Ba2AlNbO6 (Fm-3m) by r2SCAN -> computed minimum vertical band gap 3.478 eV
ZrGeO4 (C2/m), on the lattice of TiGeO4 by r2SCAN -> computed minimum vertical band gap 4.589 eV
BaSr3O4 (Cmmm) by DD-r²SCANH -> computed minimum vertical band gap 5.185 eV
ordered Mg0.5Zn0.5O (P-4m2), uniaxial [001] strain of +1% by HSE06 -> computed minimum vertical band gap 3.667 eV [observed: Mg0.5Zn0.5O (alloy, P63mc): band gap = 4.5 eV (film)]
chalcopyrite ZnSiP2 (I-42d), uniaxial [100] strain of +1.6% by HSE06 -> computed minimum vertical band gap 1.963 eV, strain energy per atom 1.597 meV/atom, uniaxial tensile stress (negative in compression) 1.746 GPa [observed: unstrained ZnSiP2 (I-42d): smallest direct gap = 2.96 eV (298 K)]
GeBi2Se4 (R-3m) by HSE06 -> computed minimum vertical band gap 0.887 eV
NaGaO2 (R-3m) by HSE06 -> computed minimum vertical band gap 2.856 eV
Rb3La3S3Te2Se (Cm), fixed K3La3S3Te2Se cell by HISS -> computed minimum vertical band gap 3.176 eV
InAlS3 (R3c), uniaxial [0001] strain of -3% by HSE06 -> computed minimum vertical band gap 2.868 eV
Cd3ZnS2Te2 (Pmm2) by rSCAN -> computed minimum vertical band gap 0.939 eV
YCuOSe (P4/nmm), at 2.5 GPa by HSE06 -> computed minimum vertical band gap 2.562 eV [observed: YCuOSe (tetragonal, P4/nmm) at ambient pressure: optical gap = 2.58 eV (powder, direct, diffuse reflection)]
HgV2O6 (C2/m) by RS-DDH -> computed minimum vertical band gap 4.354 eV
InAl2NAs2 (I-4m2), +1% isotropic strain within the (001) plane by TPSSh -> computed minimum vertical band gap 0.346 eV
PbCl4 (I-42m), at 4.5 GPa by sX-LDA -> computed minimum vertical band gap 2.112 eV
MgTaIrZn (F-43m) by HSE06 -> computed minimum vertical band gap 1.265 eV, orientationally averaged effective hole mass (harmonic average) 0.522 m_e
GaAl2B2P5 (Imm2), fixed GaAl2B2As5 cell by LDA -> computed minimum vertical band gap 0.544 eV